According to GGA-PBEsol, ordered GaP<sub>0.5</sub>As<sub>0.5</sub> in P-4m2 has a calculated bandgap energy of 1.06 eV. When GaP0.5As0.5 (alloy, F-43m) is measured, the band gap is 2.0 eV (300 K). According to GGA-PBE, the (11-20) surface plane of ScTlCaN<sub>2</sub> in R3m (thickness t = 3.4 Å) has a calculated bandgap energy of 0.95 eV. According to rVV10, a nanosheet of HfSTe in P3m1 (4 layers thick) has a calculated bandgap energy of 0.00 eV. At the DFT-LDA level, a nanosheet of α-ZrNI in Pmmn (1L) shows a calculated bandgap energy of 1.26 eV.